ordered Mo<sub>0.5</sub>W<sub>0.5</sub>O<sub>3</sub> [P4mm, #99] by HSE03 => theoretical lowest direct band-gap energy E<sub>dir</sub> 0.986 eV
ordered Mg<sub>0.5</sub>Cd<sub>0.5</sub>S<sub>0.5</sub>Se<sub>0.5</sub> [P3m1, #156], (10-10) biaxial strain, ε = -0.8% by PW91 => theoretical lowest direct band-gap energy E<sub>dir</sub> 1.352 eV
hawleyite (CdS), (110) biaxial strain, ε = -1% by GW (G0W0 from PBE) => theoretical lowest direct band-gap energy E<sub>dir</sub> 1.919 eV [expt.: unstrained CdS (sphalerite, F-43m): band gap = 2.42 eV (298 K)]
yttrium scandium aluminum nitride (YSc<sub>4</sub>AlN<sub>6</sub>) [Pm, #6], +3.6% [001]/[010] shear strain by HSE06 hybrid DFT => theoretical lowest direct band-gap energy E<sub>dir</sub> 1.142 eV
Al3InN4 [Pm-3m] by DFT (PBE) => theoretical lowest direct band-gap energy E<sub>dir</sub> 3.460 eV
TiSiO<sub>4</sub> [C2, #5] by HSE06+D3(BJ)-ATM => theoretical lowest direct band-gap energy E<sub>dir</sub> 5.713 eV
yttrium gallium aluminum nitride (YGaAl<sub>2</sub>N<sub>4</sub>) [P-42m, #111] by WC => theoretical lowest direct band-gap energy E<sub>dir</sub> 2.505 eV
CuGaSSe [Cc, #9], pressurized to 2 GPa by RPBE => theoretical lowest direct band-gap energy E<sub>dir</sub> 0.763 eV [expt.: CuGaSSe (I-42d) at ambient pressure: band gap = 2.08 eV (experimental value quoted from Samanta)]